{"formula": "Pt₃STe₄Se", "sg": "No. 146", "xc": "rVV10", "density of states within about 0.4 eV of the Fermi level [states/eV per atom]": 0.371, "shear modulus (Hill average) [GPa]": 28.55, "Young's modulus (Hill average) [GPa]": 72.85, "elastic constant C11 [GPa]": 142.8, "elastic constant C12 [GPa]": 49.35, "elastic constant C13 [GPa]": 34.81}
{"formula": "MgBeGe2P4", "sg": "I-4", "case": "-3.6% biaxial strain in the (001) plane", "xc": "PBEsol", "volume [Å³ per atom]": 18.8}
{"formula": "RbKCu₂Se₂", "sg": "No. 164", "xc": "LDA+U", "theoretical band gap [eV]": 0.45}
{"formula": "KGaGe", "sg": "No. 194", "xc": "LDA", "formation energy [eV per atom]": -0.22}
{"formula": "rutile MoO₂", "sg": "No. 136", "xc": "r²SCAN+SOC", "density of states within about 0.2 eV of the Fermi level [states/eV per atom]": 0.206, "largest spin moment on one atom [μB]": 1.855, "largest orbital moment on one atom, in size [μB]": 0.062}
{"formula": "Nb₂Si", "sg": "No. 140", "case": "on the lattice of Mo2Si", "xc": "PBEsol", "resistivity from phonons at 300 K (in the basal plane) [μΩ cm]": 37.42, "resistivity from phonons at 300 K (along c) [μΩ cm]": 20.53, "electron-phonon coupling constant λ": 0.440, "electrons' mean free path at 300 K [nm]": 4.957}
{"formula": "CsRbAu₂O₄", "sg": "No. 38", "case": "at 1 GPa", "xc": "PBEsol", "volume [Å³ per atom]": 21.9}
{"formula": "HfZrCN", "sg": "No. 187", "xc": "PET-MAD-S 1.6 (machine-learned potential)", "shear modulus (Hill average) [GPa]": 138.2, "Young's modulus (Hill average) [GPa]": 342.2, "elastic constant C11 [GPa]": 428.9, "elastic constant C12 [GPa]": 113.7, "elastic constant C13 [GPa]": 100.5, "elastic constant C33 [GPa]": 477.4}
{"formula": "CaMgAg₄Se₈", "sg": "No. 82", "xc": "PBEsol", "bulk modulus [GPa]": 47}
{"formula": "RbSbO₂", "sg": "No. 15", "xc": "PBEsol", "static dielectric constant": 10.0}
{"formula": "AgIn₃Sb₂Te₂", "sg": "No. 115", "xc": "r2SCAN", "lattice constant a [Å]": 4.608, "lattice constant c [Å]": 13.06, "density [g/cm³]": 5.692, "mean distance to the nearest neighbour [Å]": 2.814}
{"formula": "IrSnTe", "sg": "No. 14", "case": "-3% biaxial strain in the (001) plane", "xc": "PET-OMat-S (machine-learned potential)", "lowest optical phonon at the zone centre (negative if imaginary) [cm⁻¹]": 65.06}
{"formula": "In₂GaBSb₂As₂", "sg": "No. 25", "xc": "r2SCAN", "lowest optical phonon at the zone centre (negative if imaginary) [cm⁻¹]": 42.38}
{"formula": "CaZrSb₂", "sg": "No. 160", "xc": "MACE-MPA-0 (machine-learned potential)", "remark": "without LO-TO splitting", "highest zone-center phonon frequency [cm⁻¹]": 174}
{"formula": "Ca₃ZnN₂O", "sg": "No. 123", "xc": "LDA", "hole mass (harmonic mean over directions) [m_e]": 0.660, "shear modulus (Hill average) [GPa]": 65.83, "Young's modulus (Hill average) [GPa]": 164.4, "elastic constant C11 [GPa]": 194.9, "elastic constant C12 [GPa]": 54.22}
{"formula": "BaP₃", "sg": "No. 12", "xc": "TPSS", "theoretical band gap [eV]": 0.65}
{"formula": "RhCuTe₄", "sg": "No. 10", "case": "at 4 GPa", "xc": "MACE-MPA-0 (machine-learned potential)", "remark": "without LO-TO splitting", "highest zone-center phonon frequency [cm⁻¹]": 197}
{"formula": "TaRhPdAg", "sg": "No. 47", "xc": "PBEsol", "density of states within about 0.2 eV of the Fermi level [states/eV per atom]": 1.085, "mean Fermi velocity [10⁵ m/s]": 2.737, "shear modulus (Hill average) [GPa]": 63.60, "Young's modulus (Hill average) [GPa]": 174.2, "Poisson's ratio (Hill average)": 0.369, "longitudinal speed of sound in a polycrystal [km/s]": 4.757}
{"formula": "Cs₂TeBr₆", "sg": "No. 139", "xc": "PBEsol", "remark": "without LO-TO splitting", "highest zone-center phonon frequency [cm⁻¹]": 193}
{"formula": "BaS3", "sg": "Aea2", "xc": "PET-OMAD-S (machine-learned potential)", "lowest optical phonon at the zone centre (negative if imaginary) [cm⁻¹]": 60.58}
{"formula": "Na₂YBiTe₄", "sg": "No. 10", "xc": "LDA", "remark": "doubtful", "hole mass (harmonic mean over directions) [m_e]": 0.368}
{"formula": "Al₃P₂As", "sg": "No. 31", "xc": "r2SCAN", "lowest optical phonon at the zone centre (negative if imaginary) [cm⁻¹]": 84.46, "mean lattice thermal conductivity at 300 K [W/(m K)]": 44.53, "mean lattice thermal conductivity at 300 K with a single isotope of each element [W/(m K)]": 44.53}
{"formula": "rocksalt BN", "xc": "optPBE-vdW", "volume [Å³ per atom]": 5.5, "experiment": "BN (F-43m): volume 5.91 Å³/atom (diffraction)"}
{"formula": "Li2AcBSe4", "sg": "I-42m", "xc": "PBEsol+SOC", "remark": "doubtful: it includes the strain energy of another functional's geometry", "formation energy [eV per atom]": -1.15}